First-principles data

HSEsol gives half-Heusler NbRuSb (#216) ((001) plane strained biaxially by -1.2%) a calculated E_g (direct) of 2.220 eV.

r²SCAN+rVV10 predicts that alpha-PbO (#129) has a calculated E_g (direct) of 2.666 eV. Measurements on it find a smallest direct gap of 2.84 eV (300 K, optical absorption).

DD-RSH-CAM+SOC gives Ba3CaSe4 (#65) a calculated E_g (direct) of 3.208 eV.

hybrid DFT (HSE06) predicts that ZrGe2O6 (P-31m) has a calculated E_g (direct) of 5.507 eV.

r²SCAN50 predicts that Sr4SbTe2Cl (#139) (+2.4% equibiaxial strain in (100), other strain components zero) has a calculated E_g (direct) of 3.945 eV.

hybrid DFT (HSE06) predicts that InAlS3 (#161) has a calculated E_g (direct) of 2.701 eV.

LAK gives Sn2O3 (#14) a calculated E_g (direct) of 1.881 eV.

DFT (LDA) gives ScInS2 (R3m) (-2.4% biaxial strain in the (0001) plane) (remark: doubtful: the gap is so narrow that the bands may be crossed or inverted) a calculated E_g (direct) of 1.387 eV.